Calculated properties

Crystal	Space group	Case	Functional	Remark	Result	experiment
manganese monotelluride (MnTe)	Cmc2$_1$	ε$_{biax}$ = +2.4% in the (100) plane, all other strains zero	DD-RSH-CAM	-	maximum local spin moment 4.675 μB	unstrained MnTe (hexagonal NiAs type, P63/mmc): ordered moment = 4.8 μB (for Mn, neutron diffraction)
SrMgAu$_2$In$_2$	P$\bar{3}$m1	-	OFR2	-	N(E) within ~0.2 eV of E$_F$ 0.382 states/eV per atom	-
Rb2Ca2SbBi	P4mm	+3% uniaxial strain along [100], other dimensions held	r²SCAN+D4	-	ε(0) 11.5	-
CdHgZn2Se4	P3m1	-	AM05	-	calculated minimum direct band gap 0.169 eV	-
chalcopyrite magnesium silicon arsenide	I$\bar{4}$2d	at 1 gigapascals	r²SCAN+D3(BJ)-ATM	-	calculated electronic band gap 1.45 eV	MgSiAs2 (I-42d) at ambient pressure: band gap = 1.83 eV
sinoite (disilicon dinitride oxide)	-	+3% isotropic strain within the (001) plane	PET-OMAD-S (machine-learned potential)	-	average lattice thermal conductivity at room temperature 87.58 W m-1 K-1; isotropic average of the lattice thermal conductivity tensor at room temperature in the absence of isotopic disorder 89.17 W m-1 K-1	-
PtPdIn	C2/m	-	AM05	-	calculated electronic band gap 0.00 eV	-
Ni$_2$Ga$_2$Sn	P$\bar{3}$m1	-1.5% isotropic strain within the (0001) plane	r2SCAN	-	average volume per atom 14.9 A^3/atom	-
AlCu3	Pmmm	-	PBEsol	without LO-TO splitting	top zone-centre optical mode 303 cm^-1	-
MgZn2S3	I-4m2	-	r2SCAN	-	cell parameter a 3.868 Å; c lattice constant 16.45 Å; volumetric mass density 3.389 g/cm3; average nearest-neighbor distance ⟨d$_{NN}$⟩ 2.358 Å; smallest first-neighbour distance of sulfur 2.342 Å; longest S–neighbour distance in the first coordination sphere 2.426 Å	-
Ta$_3$Ru$_2$In$_3$	P$\bar{6}$2m	-	HSE06	-	average volume per atom 18.0 A^3/atom	-
ZnGaAlS2O2	C2	-	SevenNet-0 (machine-learned potential)	-	polycrystalline transverse sound velocity 2.807 km s⁻¹; elastic Debye temperature θ$_D$ 361.2 K	-
InNi$_2$Si$_2$	I4/mmm	-	TM	-	ΔE$_f$ -0.23 eV/atom	-
RbLiPtF6	P312	-	r²SCAN+SOC	doubtful	m$_e$* 7.29 mₑ	-
Ga3P2Sb	I-4m2	+1.6% biaxial strain in the (001) plane	r2SCAN	doubtful: the differences between the cells may be largely numerical noise or rounding	lowest ω$_{opt}$(Γ) (< 0 if imaginary) 64.97 cm^-1	-
Sc$_2$N	P$\bar{3}$m1	-	r2SCAN	-	volumetric mass density 3.551 g/cm3; average nearest-neighbor distance ⟨d$_{NN}$⟩ 2.226 Å; cell parameter a 3.226 Å; c lattice constant 5.392 Å; mean Sc-site bond distance (CN = 3) 2.226 Å	-
Al$_4$P$_3$As	R$\bar{3}$m	-	MACE-MPA-0 (machine-learned potential)	-	ΔE$_f$ -0.31 eV/atom	-
Sc$_2$GaN$_3$	I4/mmm	at 3 gigapascals	PBEsol	-	average volume per atom 10.6 A^3/atom	-
LaNiAl4Ge2	R-3m	+2% biaxial strain in the (0001) plane	PBEsol	-	N(E) within ~0.2 eV of E$_F$ 0.251 states/eV per atom; strain energy E$_s$ 8.660 meV atom⁻¹; direction-averaged in-plane stress σ$_{ip}$ (positive for tension) 3.499 GPa	-
Ba$_2$Mg$_2$P$_2$O	I4/mmm	-	PBEsol	without LO-TO splitting	top zone-centre optical mode 391 cm^-1	-
Ag2Al2STeSe2	No. 5	biaxial ε_∥ = +1%, (001) plane	PET-OMAD-S (machine-learned potential)	-	strain energy E$_s$ 1.026 meV atom⁻¹; direction-averaged in-plane stress σ$_{ip}$ (positive for tension) 0.680 GPa	-
AgCuIn$_2$Te$_4$	I$\bar{4}$2m	-	N12	-	compression modulus 43 GPa	-
Li$_2$CdSiSe$_2$Te$_2$	Fmm2	-	BLYP	-	m$_e$* 0.17 mₑ	-
Ga$_2$Al$_5$As$_2$Sb$_5$	R3m	-	PBEsol	-	G$_{Hill}$ 31.87 GPa; VRH Young's modulus 80.63 GPa; C$_{11}$ 104.8 GPa; C$_{12}$ 35.40 GPa; C$_{13}$ 30.18 GPa	-
AgBa2CuF2Te2	P-4m2, #115	-	PBEsol	-	ΔE$_f$ -1.94 eV/atom	-
Sc$_2$NiAl	P4/mmm	in the Sc$_2$NiIn lattice	LDA	-	N(E) within ~0.2 eV of E$_F$ 0.688 states/eV per atom	-
HfV3Ga2N2	P3m1	-	r2SCAN	-	300 K lattice-scattering resistivity in the basal plane 46.28 uOhm cm; phonon contribution to the c-axis resistivity at room temperature 369.3 uOhm cm; electron-phonon coupling constant λ 0.764; 300 K electron mean free path 2.228 nm	-
La$_2$Cu$_2$GeSi	P4mm	in the La$_2$Ru$_2$GeSi lattice	PBEsol	-	ρ(300 K) 60.6 uOhm cm	-
MgCd$_2$ZnTe$_4$	R3m	-	PBEsol	-	elastic Debye temperature θ$_D$ 175.4 K	-
Sc2PN	P4/mmm	at 1.5 GPa	PBEsol	-	N(E) within ~0.2 eV of E$_F$ 0.080 states/eV per atom	-
AgCu	Pm$\bar{3}$m	-	PBEsol	doubtful	average v$_F$ 10.63 10⁵ m/s	-
SiGe	Imm2	-	PBEsol	-	average volume per atom 21.3 A^3/atom	-